DFT results

Q: What does LDA give for RbScS2 (P6_3/mmc)?
A: The volume per atom is 23 Å^3/atom.
Measurements on RbScS2 (R-3m) find a volume of 23.98 Å³/atom (293 K, diffraction).

Task: estimate the r2SCAN result for SrMgTl2Cl6 (R-3).
Answer: volume per atom 29 Å^3/atom

Task: estimate the r²SCAN+SOC result for LiMoOsAl (F-43m) (-2.4% biaxial strain in the (001) plane).
Answer: volume per atom 13 Å^3/atom

Q: What does r²SCAN+D3(BJ) give for BaLa (Cmmm)?
A: The volume per atom is 46 Å^3/atom.